Within DFT-PBEsol, Cu₄AsTe₃ (No. 42) is found to have a volume of 20.6 Å³/atom.
Within DFT-PBE, intermetallic TaIr (No. 51) is found to have a volume of 16.2 Å³/atom.
Within DFT (r2SCAN), rubidium titanium hydride (Rb₂TiH₆) (No. 225) is found to have a volume of 19.0 Å³/atom.
Within DFT (r2SCAN), RbLaMg4As4 (C2/c) is found to have a volume of 25.6 Å³/atom.
lanthanum lutetium chloride (LaLuCl₆) (No. 149) was studied in r2SCAN0, where its volume equals 35.0 Å³/atom.
cesium nickel vanadium fluoride (Cs₂NiVF₆) (No. 225) was studied in DFT (r2SCAN), where its volume equals 15.1 Å³/atom.
Within r2SCAN+rVV10, TlY₂O₃Cl₃ (No. 164) is found to have a volume of 19.1 Å³/atom.
Within DFT (r2SCAN), RuReO4 (I41md) is found to have a volume of 10.7 Å³/atom.
sodium indium vanadium chloride (NaInV₂Cl₆) (No. 149) was studied in DFT (r2SCAN), where its volume equals 24.8 Å³/atom.
Within r2SCAN+rVV10, Y3RuI3 (P21/m) is found to have a volume of 31.5 Å³/atom.
Within DFT (r2SCAN), CuCrO(AsO₄) (No. 62) is found to have a volume of 11.3 Å³/atom.
Experiment gives Rb2PdBr6 (Fm-3m) a volume of 27.94 Å³/atom (diffraction). Within r2SCAN+rVV10, vacancy-ordered double perovskite Rb₂PdBr₆ is found to have a volume of 30.4 Å³/atom.
Tl₄TeO₅ (No. 2) was studied in r2SCAN+rVV10, where its volume equals 18.0 Å³/atom.
cesium copper fluoride (CsCuF₆) (No. 166) was studied in DFT (r2SCAN), where its volume equals 17.2 Å³/atom.
Within DFT (r2SCAN), PbCdOCl₂ (No. 14) is found to have a volume of 22.9 Å³/atom.
Within DFT (r2SCAN), Mn2Ni4AlSi (R-3m) is found to have a volume of 11.7 Å³/atom.